Calculated properties

r2SCAN+SOC gives the (001) surface of SrMg2Pt (space group Cmcm) (8.1 Å film) a work function φ of 3.21 eV.
PET-OMat-S (machine-learned potential) gives a tin-for-sulfur substitution in tetragonal platinum sulfide (PtS) (space group No. 131) (substituted fraction x = 1/16) a substitutional energy of 2.32 eV.
HSEsol gives a (100)-oriented surface of tetragonal intermetallic BaAg$_2$Al$_2$ (space group No. 129) (9.2 Å thick film) (remark: doubtful: it includes the strain energy of another functional's geometry) an E$_{surf}$ of 0.83 J/m^2.
r2SCAN+SOC predicts that Cu substituting for Ga in Ba2GaAl (space group R3m) (1 in 7) has a DOS near E$_F$ (about ±0.4 eV) of 0.821 states/eV per atom.
r²SCAN gives a bismuth-for-titanium substitution (site 3 of 3) in monoclinic Ti$_3$SiO$_8$ (space group No. 6) (substituted fraction x = 1/6) a substitutional energy of 8.34 eV.
Experimentally, SrSe (Fm-3m) has a static permittivity of 8.5. DFT-LDA gives NaCl-type SrSe a static ε$_r$ of 11.3.
r²SCAN predicts that a neutral aluminum-on-arsenic antisite defect (site 1 of 6) in monoclinic In$_2$Al$_5$As$_6$Sb (space group No. 8) (42 atoms per supercell) has an average outward breathing displacement of the defect's nearest neighbours of 0.079 Å and a largest displacement of a host atom of 0.101 Å.
r²SCAN predicts that a (100)-oriented surface of tetragonal intermetallic Ti$_3$Ru$_4$Al (space group No. 139) (4.3 Å thick film) has an E$_{surf}$ of 2.65 J/m^2.
HSE gives Cu substituting for Ca in Ca4Al6O13 (space group I-43m) (1 in 8) (remark: doubtful: it includes the strain energy of another functional's geometry) a substitutional energy of 6.53 eV.
MVS gives the (10-10) surface of YPt2Al (space group P63/mmc) (3.7 Å film) a calculated electronic band gap of 0.00 eV.
N12-SX gives a (11-20)-oriented film of barium titanium fluoride (BaTiF$_6$) (about 7 Å thick, with hydrogen in place of the outermost fluorine) an E$_{vac}$ − E$_{VBM}$ of 7.30 eV.
GGA-PBEsol predicts that a zinc-for-lithium substitution in orthorhombic LiTlSSe (space group No. 24) (25% Zn-doped) has a calculated width of the largest electronic gap close to E$_F$ of 0.486 eV and a calculated HOMO-LUMO energy gap ΔE$_{HL}$ of 0.000 eV.
GGA-PBEsol predicts that a neutral Sn vacancy (4-fold site) in MgZnSnO4 (space group Cm) (28-atom cell) has a calculated width of the largest electronic gap close to E$_F$ of 0.937 eV and a calculated HOMO-LUMO energy gap ΔE$_{HL}$ of 0.000 eV.
optPBE-vdW gives tetragonal hafnium ruthenium iron carbide (HfRu$_2$FeC) (space group No. 123) a DOS near E$_F$ (about ±0.4 eV) of 0.509 states/eV per atom.
GGA-PBEsol predicts that a cadmium-for-magnesium substitution in tetragonal intermetallic Mg$_2$HfPd$_9$ (space group No. 123) (substituted fraction x = 1/4) has a DOS near E$_F$ (about ±0.4 eV) of 0.796 states/eV per atom.
DFT-LDA predicts that a neutral Ge vacancy (site 3 of 3) in Sn2Ge3Se2Te3 (space group R3m) (40-atom cell) has a calculated width of the largest electronic gap close to E$_F$ of 0.287 eV and a calculated HOMO-LUMO energy gap ΔE$_{HL}$ of 0.000 eV.